compound  symmetry  system  method  result  experiment
Hg6ZnSeTe6  R3m, no. 160  -  MACE-MPA-0 (machine-learned potential)  Hill shear modulus 14.59 GPa; Young's modulus (Voigt–Reuss–Hill average) 38.71 GPa; elastic tensor component C11 60.38 GPa; elastic tensor component C12 27.22 GPa; elastic tensor component C13 22.85 GPa; elastic tensor component C33 68.52 GPa  -
Lu2Zn17  R-3m, no. 166  -  DFT-PBEsol  electronic density of states near the Fermi level (within about 0.4 eV) 0.234 states/eV per atom  -
GeBi2Te4  R3m, no. 160  -  rev-vdW-DF2  volume per atom 32.6 A^3/atom  GeBi2Te4 (R-3m): volume 29.61 Å³/atom (diffraction)
ordered Cs0.5K0.5Na4Ba  P3m1, no. 156  -  DFT-PBEsol  electronic density of states near the Fermi level (within about 0.4 eV) 0.755 states/eV per atom; formation energy referenced to the P-6m2 phases of KNa4Ba and CsNa4Ba 0.147 meV atom⁻¹  -
BiSeI  Pnma  -  DFT-PBE  length of lattice vector a 8.807 Å; unit cell dimension b 4.252 Å; cell length c 12.06 Å; volumetric mass density 6.099 g/cc; average distance from each atom to its closest neighbor 2.913 Å; shortest interatomic distance d_min 2.745 Å  a = 8.707, b = 4.22, c = 10.584 Å (on the paper's own axes), density 7.16 g/cm³ (298 K, X-ray)
Sn2GeS2Se4  -  neutral S vacancy defect (Vac_S) (next to 2 Ge and 1 Sn) in a sheet, 27-atom cell, from the pure elements  MACE-MPA-0+D3(BJ) (machine-learned potential)  E_form 0.85 eV  -
TaGeSi  Fdd2, no. 43  -  PET-OMat-S (machine-learned potential)  heat of formation -0.32 eV per atom  -
PdIrGe  Pm, no. 6  -  DFT-PBE  electronic density of states near the Fermi level (within about 0.4 eV) 0.592 states/eV per atom  -